compound & space group & case & theory & remark & result & lab value \\
\hline
alpha-Ti & P6$_{3}$/mmc, no. 194 & - & PET-MAD-S 1.6 (machine-learned potential) & - & cell volume per atom 17.4 Å3/atom & volume = 17.66 Å³/atom (diffraction) \\
GaInSbAs & R3m, no. 160 & - & PBE+D3(BJ) & - & cell volume per atom 28.9 Å3/atom & - \\
TlCsHBr & P4mm, no. 99 & - & PET-MAD-S 1.6 (machine-learned potential) & - & cell volume per atom 37.2 Å3/atom & - \\
Au3CdPb & P3m1 & -1% uniaxial strain along [11-20] & PBEsol & - & cell volume per atom 21.5 Å3/atom & - \\
Hf4Se5Te3 & Cm & Cm order with 50% unlike pairs & r2SCAN & doubtful: it includes the strain energy of another functional's geometry & formation energy per atom -1.31 eV/atom & - \\
NbTi3O8 & Pmm2 & +2.4% biaxial strain in the (010) plane, other dimensions held & PW91 & doubtful & electronic density of states near the Fermi level (within about 0.4 eV) 0.344 states/eV per atom & - \\
TiO$_{2}$ & P3$_{2}$21, no. 154 & - & PBEsol & - & static k value 8.1 & TiO2 (rutile, P42/mnm): static permittivity = 100 (static) \\
CuCrSeTe & P3m1, no. 156 & - & r2SCAN & - & total magnetic moment per atom 0.75 μB per atom & - \\